Computed values

NiZnGe (P4/nmm, #129) by GGA-PBEsol => density of states within about 0.2 eV of the Fermi level 0.536 states/eV per atom, shear modulus (Hill average) 41.65 GPa, Young's modulus (Hill average) 112.1 GPa, elastic constant C11 176.8 GPa, elastic constant C12 62.47 GPa, elastic constant C13 99.66 GPa
trigonal BaSi2, biaxial ε∥ = +0.75%, (0001) plane by r2SCAN+D3(BJ) => density of states within about 0.2 eV of the Fermi level 0.316 states/eV per atom, mean Fermi velocity 5.858 10⁵ m/s, energy relative to the unstrained cell 1.283 meV/atom, mean in-plane stress, positive in tension 1.003 GPa
Ta2MoVC4 (Pmm2, #25) by r²SCAN => density of states within about 0.2 eV of the Fermi level 0.722 states/eV per atom
YPtGe (P6_3mc, #186) by LDA => density of states within about 0.2 eV of the Fermi level 0.567 states/eV per atom
SrCaBr2 (R-3m, #166), +3% [1-100] uniaxial strain by BLYP => density of states within about 0.2 eV of the Fermi level 0.513 states/eV per atom, mean Fermi velocity 3.276 10⁵ m/s, energy relative to the unstrained cell 1.584 meV/atom, uniaxial stress, positive in tension 0.423 GPa
Zn4SSe2Te (Cmmm, #65) by r²SCAN => density of states within about 0.2 eV of the Fermi level 0.178 states/eV per atom, shear modulus (Hill average) 37.79 GPa, Young's modulus (Hill average) 97.58 GPa, Poisson's ratio (Hill average) 0.291, longitudinal speed of sound in a polycrystal 4.536 km/s, transverse speed of sound in a polycrystal 2.462 km/s
Heusler TiCo2Sn by WC => density of states within about 0.2 eV of the Fermi level 0.335 states/eV per atom, mean Fermi velocity 3.095 10⁵ m/s, spin polarisation near the Fermi level 63.42 %, largest spin moment on one atom 1.040 μB; vs measured: ordered moment = 1.03 μB (for Co, Moment per Co)
HfSeTe (P3m1, #156), +1.2% [11-20] uniaxial strain by LDA => density of states within about 0.2 eV of the Fermi level 0.234 states/eV per atom
MoRuAu (I4mm, #107) by HSE06 => density of states within about 0.2 eV of the Fermi level 0.710 states/eV per atom, mean Fermi velocity 3.224 10⁵ m/s
InAl3N2As2 (P3m1), +1.2% shear strain between [1-100] and [11-20] by HSE06 => density of states within about 0.2 eV of the Fermi level 0.035 states/eV per atom, energy relative to the unstrained cell 0.286 meV/atom, shear stress 0.456 GPa
MoO2I2 (C2/c, #15), at a pressure of 2 GPa by rVV10 => density of states within about 0.2 eV of the Fermi level 0.196 states/eV per atom
Ti3RuCN3 (R3m, #160) by r²SCAN => density of states within about 0.2 eV of the Fermi level 0.474 states/eV per atom
Ta5Ru3 (P4/mmm, #123) by TASK (remark: doubtful: the average over energy may be far from the value at the Fermi level itself, and can even change the other way) => density of states within about 0.2 eV of the Fermi level 1.006 states/eV per atom
Sn4CO (P2/m) by GGA-PBEsol => density of states within about 0.2 eV of the Fermi level 0.299 states/eV per atom, shear modulus (Hill average) 14.07 GPa, Young's modulus (Hill average) 38.89 GPa, Poisson's ratio (Hill average) 0.382, longitudinal speed of sound in a polycrystal 3.186 km/s, transverse speed of sound in a polycrystal 1.393 km/s
HfRuCoAl (F-43m), on the lattice of HfRuIrAl by GGA-PBEsol => density of states within about 0.2 eV of the Fermi level 0.125 states/eV per atom, largest spin moment on one atom 0.000 μB
GeTe2 (P-3m1, #164) by rVV10 => density of states within about 0.2 eV of the Fermi level 0.678 states/eV per atom
V3CN2 (Amm2), on the lattice of Ta3CN2 by LDA => density of states within about 0.2 eV of the Fermi level 0.345 states/eV per atom
Ta2Al3Si (Fmmm, #69) by r²SCAN => density of states within about 0.2 eV of the Fermi level 0.279 states/eV per atom
MnCu4In (F-43m, #216), +2% [110] uniaxial strain by r2SCAN+rVV10 => density of states within about 0.2 eV of the Fermi level 0.319 states/eV per atom, spin polarisation near the Fermi level 26.23 %, largest spin moment on one atom 4.281 μB, energy relative to the unstrained cell 2.258 meV/atom, uniaxial stress, positive in tension 2.778 GPa; vs measured: unstrained MnCu4In (P63mc): ordered moment = 4.5 μB (for Mn, at 22 K, by neutron diffraction)
TaNi6Cu (P-6m2, #187) by r²SCAN => density of states within about 0.2 eV of the Fermi level 0.944 states/eV per atom
Ta2Se3 (P2_1/m, #11), (010) in-plane biaxial strain of -3%, no out-of-plane cell relaxation by GGA-PBEsol => density of states within about 0.2 eV of the Fermi level 0.350 states/eV per atom, energy relative to the unstrained cell 28.43 meV/atom, mean in-plane stress, positive in tension -8.645 GPa
WNb (P2_1/m, #11) by AM05 => density of states within about 0.2 eV of the Fermi level 0.646 states/eV per atom, mean Fermi velocity 6.308 10⁵ m/s
TiV2Ga3 (Cmmm, #65) by LDA => density of states within about 0.2 eV of the Fermi level 0.511 states/eV per atom
Mn2AlB2 MAB phase (Cmmm, #65), (001) in-plane biaxial strain of +3%, no out-of-plane cell relaxation by GGA-PBEsol => density of states within about 0.2 eV of the Fermi level 0.569 states/eV per atom, spin polarisation near the Fermi level 20.59 %, largest spin moment on one atom 0.521 μB, energy relative to the unstrained cell 27.01 meV/atom, mean in-plane stress, positive in tension 15.02 GPa; vs measured: unstrained Mn2AlB2 (Cmmm): ordered moment = 0.71 μB (for Mn, 1.6 K, neutron powder diffraction)